With vdW-DF-cx, we obtain for scandium oxyiodide (space group Pmmn) a mean atomic volume of 22.7 Å^3/atom.
With anisotropic Eliashberg theory in PBEsol, with spin-orbit coupling, we obtain for InPb (space group R-3m) an anisotropic Eliashberg T_c with SOC of 5.4 K.
With r2SCAN meta-GGA, we obtain for BaLaAgCl6 (space group P3) a high-frequency dielectric constant of 3.67.
Calculations on Li3Ge4Br11 (space group P-1) with r2SCAN+rVV10 yield a computed min. direct gap of 2.64 eV.
With r2SCAN+rVV10, we obtain for KTlWO4 (space group Pnma) a magnetic moment per atom of 0.00 μB/atom.
Calculations on ternary skutterudite Ge3Ir2Se3 (element: Ge) with r2SCAN+rVV10, harmonic yield a single-axis r.m.s. atomic displacement √⟨u²⟩ of Ge at T = 298 K (r2SCAN with van der Waals correction) of 0.071 Å.
With r2SCAN meta-GGA, we obtain for LuPO4 (space group R-3c) (no spin) a computed energy gap of 5.23 eV. In the lab, LuPO4 (I41/amd) shows an optical gap of 8.6 eV (host exciton creation energy).
Calculations on Cd2GeSiAs4 (space group I-4) with r2SCAN+rVV10 yield a density of 5.34 g/cm3, a formation energy ΔE_cp relative to the most competing phases of 0 meV atom⁻¹ and an E_coh per atom of 3.13 eV per atom.